Computed values

HgCd5MgTe7 (space group P1, #1) / DFT-HSE06 / theoretical largest energy gap near the Fermi level: 1.439 eV / theoretical energy gap between occupied and unoccupied states: 1.439 eV
CrAsSe (space group P2_13, #198), neutral H interstitial defect, 24-atom cell / N12-SX / theoretical largest energy gap near the Fermi level: 1.775 eV / theoretical energy gap between occupied and unoccupied states: 1.775 eV / total spin moment ms of the cell: 23 Bohr magnetons / largest local magnetic moment (spin contribution): 2.904 Bohr magnetons
Si2GeSn (space group I212121), neutral Si-on-Ge antisite, 32-atom cell / revPBE0 / theoretical largest energy gap near the Fermi level: 1.461 eV / theoretical energy gap between occupied and unoccupied states: 1.461 eV
rock-salt AgCl / HISS / theoretical largest energy gap near the Fermi level: 3.147 eV / theoretical energy gap between occupied and unoccupied states: 3.147 eV; vs experiment: band gap = 3.2 eV (indirect)
Cd3Pb4S5Te2 (space group Cm, #8) / EV93 / theoretical largest energy gap near the Fermi level: 1.036 eV / theoretical energy gap between occupied and unoccupied states: 1.036 eV
CdHgZn2Se4 (space group Pm), Al substituting for Hg, 1 in 4 / DFT-HSE06 / theoretical largest energy gap near the Fermi level: 1.363 eV / theoretical energy gap between occupied and unoccupied states: 0.000 eV
AlInAsSb (space group Pm, #6), neutral Al vacancy (site 3 of 3), 24-atom cell / HLE17 / theoretical largest energy gap near the Fermi level: 0.255 eV / theoretical energy gap between occupied and unoccupied states: 0.000 eV
AlGa3PAs3 (space group Pmm2, #25), neutral Ga antisite on the P site, 32-atom cell / DSH / theoretical largest energy gap near the Fermi level: 0.809 eV / theoretical energy gap between occupied and unoccupied states: 0.000 eV
TiYSi2O7 (space group C2, #5) / GW (G0W0 from r2SCAN) / theoretical largest energy gap near the Fermi level: 3.447 eV / theoretical energy gap between occupied and unoccupied states: 3.413 eV
Ge3SSeTe (space group P1, #1) / HLE16 / theoretical largest energy gap near the Fermi level: 0.893 eV / theoretical energy gap between occupied and unoccupied states: 0.893 eV
In4AlP4Sb (space group Imm2) / HISS / theoretical largest energy gap near the Fermi level: 1.277 eV / theoretical energy gap between occupied and unoccupied states: 1.277 eV
ZnCd5S2Te4 (space group P1, #1), I atom occupying a Te lattice site (site 3 of 4), 1 in 8 / DFT-HSE06 / theoretical largest energy gap near the Fermi level: 1.384 eV / theoretical energy gap between occupied and unoccupied states: 0.000 eV
Al2Zn3Se6 (space group R3, #146), Sc atom occupying an Al lattice site (site 1 of 2), 1 in 8 / HISS / theoretical largest energy gap near the Fermi level: 3.275 eV / theoretical energy gap between occupied and unoccupied states: 3.275 eV
chalcopyrite ZnSiAs2 / M08-SO / theoretical largest energy gap near the Fermi level: 3.358 eV / theoretical energy gap between occupied and unoccupied states: 3.358 eV; vs experiment: band gap = 1.74 eV (experimental pseudodirect gap quoted from Landolt-Börnstein)
α-PbO2-type MnF2, neutral F vacancy, 24-atom cell / DFT-PBEsol / theoretical largest energy gap near the Fermi level: 0.419 eV / theoretical energy gap between occupied and unoccupied states: 0.355 eV; vs experiment: undoped MnF2 (rutile, P42/mnm): band gap = 9.0 eV
LuLiC2O6 (space group R-3, #148), Pb atom occupying a Lu lattice site, 1 in 4 / DFT-HSE06 / theoretical largest energy gap near the Fermi level: 4.540 eV / theoretical energy gap between occupied and unoccupied states: 0.945 eV / total spin moment ms of the cell: 1 Bohr magnetons / largest local magnetic moment (spin contribution): 0.221 Bohr magnetons
Fr3Cu3As2 (space group R-3m), neutral As vacancy, 32-atom cell / DFT-PBEsol (remark: doubtful: the moment doesn't fit the electron count, so bands are partly filled on this k-mesh) / theoretical largest energy gap near the Fermi level: 0.844 eV / theoretical energy gap between occupied and unoccupied states: 0.000 eV
zinc-blende ZnS, Ta atom occupying a Zn lattice site, 1 in 27 / BEEF-vdW (remark: doubtful: the moment doesn't fit the electron count, so bands are partly filled on this k-mesh) / theoretical largest energy gap near the Fermi level: 2.038 eV / theoretical energy gap between occupied and unoccupied states: 0.000 eV; vs experiment: undoped ZnS (sphalerite, F-43m): band gap = 3.6 eV (at Γ)
cubic V2HfO7 (space group Pa-3, #205), C atom occupying an O lattice site (next to 2 V), 1 in 28 / DFT-HSE06 / theoretical largest energy gap near the Fermi level: 2.660 eV / theoretical energy gap between occupied and unoccupied states: 2.660 eV / total spin moment ms of the cell: 2 Bohr magnetons
LiNbO3-type SnZnO3, Na atom occupying a Sn lattice site, 1 in 8 / DFT-HSE06 / theoretical largest energy gap near the Fermi level: 2.098 eV / theoretical energy gap between occupied and unoccupied states: 0.164 eV / total spin moment ms of the cell: 3 Bohr magnetons / largest local magnetic moment (spin contribution): 0.335 Bohr magnetons; vs experiment: undoped SnZnO3 (R3c): band gap = 3.4 eV
MoRb4S4 (space group P-43m, #215) / HSEsol (remark: doubtful) / theoretical largest energy gap near the Fermi level: 1.529 eV
SiC, P substituting for Si in a sheet, 6.25% P / DFT-HSE06 / theoretical largest energy gap near the Fermi level: 2.149 eV / theoretical energy gap between occupied and unoccupied states: 0.890 eV / total spin moment ms of the cell: 1 Bohr magnetons / largest local magnetic moment (spin contribution): 0.158 Bohr magnetons
YHSe2, free-standing 2D crystal / DFT-HSE06 / theoretical largest energy gap near the Fermi level: 2.688 eV / theoretical energy gap between occupied and unoccupied states: 2.688 eV
Zn3Rb2S4 (space group Ibam, #72), neutral Zn vacancy (site 1 of 2), 36-atom cell / HISS / theoretical largest energy gap near the Fermi level: 3.085 eV / theoretical energy gap between occupied and unoccupied states: 0.649 eV / total spin moment ms of the cell: 2 Bohr magnetons / largest local magnetic moment (spin contribution): 0.379 Bohr magnetons